We ran r2SCAN on Na$_{3}$O$_{8}$TcY$_{3}$ (R$\bar{3}$m) and found that its magnetic moment is 0.00 μB/atom.

We ran r²SCAN+rVV10 on BaLiS$_{4}$Ta (P2$_{1}$/m) and found that its electron effective mass is 1.20 m_e.

When FGaLiO$_{4}$P (P$\bar{1}$) is calculated with r2SCAN, the volume is 10.4 Å³/atom.

When Dy3CuSiS7 (No. 173) is calculated with r2SCAN, the field gradient Vzz (Cu) is 9.20 ×10²¹ V/m², the field gradient's asymmetry (Cu) is 0.00, the quadrupole coupling size (Cu) is 49.0 MHz, the highest NQR line (Cu) is 24.5 MHz, the field gradient Vzz (Si) is -0.91 ×10²¹ V/m² and the field gradient's asymmetry (Si) is 0.00.

We ran r2SCAN on CFeMn$_{2}$Ta (P4/mmm) and found that its magnetisation is 0.064 T and its spin polarisation at Fermi level is -35 %.

When Ag$_{2}$CuPt$_{5}$ (I4/mmm) is calculated with r2SCAN, the mean Bader charge (Pt) is -0.19 e, the mean Bader charge (Cu) is 0.51 e and the mean Bader charge (Ag) is 0.23 e.

We ran r2SCAN on K2Na2IrO4 (P21/c) and found that its mean Bader charge (K) is 0.82 e, its mean Bader charge (Na) is 0.86 e, its mean Bader charge (Ir) is 1.35 e and its mean Bader charge (O) is -1.18 e.

When Rb3CeF7 (No. 8) is calculated with r2SCAN, the hole mass (along b) is 19 m_e and the hole mass (at 5° from a) is 20 m_e.

We ran r2SCAN on BaIrGe2 (Cmcm) and found that its electrons per atom (filled shells, Ba 5p) is 6.0, its band centre from the Fermi level (filled shells, Ba 5p) is -13.79 eV, its electrons per atom (filled shells, Ir 5d) is 8.2, its band centre from the Fermi level (filled shells, Ir 5d) is -2.83 eV, its electrons per atom (filled shells, Ge 4s) is 1.5 and its band centre from the Fermi level (filled shells, Ge 4s) is -8.55 eV.

We ran r²SCAN+rVV10 on PuSn$_{4}$Te$_{5}$ (I4/mmm) and found that its states at Fermi level with spin-orbit coupling is 0.82 per eV per atom.

We ran r2SCAN on Ni$_{3}$Y$_{3}$Zn (Cmcm) and found that its absorption of a small sphere in water (400 to 700 nm) is 17 μm²/μm³ and its absorption of a small sphere in water (700 to 1350 nm) is 5.5 μm²/μm³.

We ran r2SCAN on S$_{4}$Sc$_{2}$Y (Cmcm) and found that its volume is 20.3 Å³/atom.

We ran r2SCAN on Ga$_{6}$HfPt (R$\bar{3}$m) and found that its interband ε2 (3 eV) is 20 and its interband ε2 (5 eV) is 7.9.

When CuF$_{4}$Tl$_{2}$ (I4/mmm) is calculated with r²SCAN+U, the electrons per atom (filled shells, F 2p) is 5.7 and the band centre from the valence band top (filled shells, F 2p) is -3.32 eV.

We ran r2SCAN on Cu2V2O7 (P-1) and found that its bulk modulus is 78 GPa. Experiment gives it a bulk modulus of 67 GPa (give or take 8, at room temperature, by x-ray diffraction under pressure, on a single crystal).

When BCo$_{6}$P (C2) is calculated with r2SCAN, the magnetisation is 1.21 T and the spin polarisation at Fermi level is -47 %.